YSF (P63/mmc): calculated and measured properties

Density
- calculated, r²SCAN+D4: 3.95 g/cm³
- calculated, DFT-r2SCAN: 3.92 g/cm³
- calculated, DFT-PBE: 3.86 g/cm³
- calculated, DFT-HSE06: 3.92 g/cm³
- calculated, r²SCAN+rVV10: 3.96 g/cm³
- calculated, r²SCAN+D3: 3.96 g/cm³
- expt.: 3.97 g/cm³ (hexagonal β, X-ray density)
- expt.: 3.93 g/cm³ (hexagonal β, 293 K, directly measured, not X-ray, direct density measurement)

Lattice constant c
- calculated, DFT-HSE06: 16.75 Å
- expt.: 16.51 Å (hexagonal β, powder, X-ray diffraction)
- expt.: 16.67 Å (single crystal, single-crystal X-ray diffraction)
- expt.: 16.693 Å (hexagonal β, single crystal, X-ray diffraction)

Lattice constant a
- calculated, DFT-HSE06: 4.037 Å
- expt.: 4.051 Å (diffraction)

Volume
- calculated, r²SCAN+rVV10: 19.57 Å³/atom
- calculated, SevenNet-0 (machine-learned potential): 20.16 Å³/atom
- calculated, DFT-HSE06: 19.7 Å³/atom
- calculated, DFT-PBEsol: 19.28 Å³/atom
- calculated, DFT (LDA): 18.77 Å³/atom
- calculated, DFT-r2SCAN: 19.77 Å³/atom
- calculated, r²SCAN+D3: 19.56 Å³/atom
- calculated, DFT-PBE: 20.05 Å³/atom
- calculated, r²SCAN+D4: 19.63 Å³/atom
- expt.: 19.88 Å³/atom (diffraction)
- expt.: 19.75 Å³/atom (diffraction)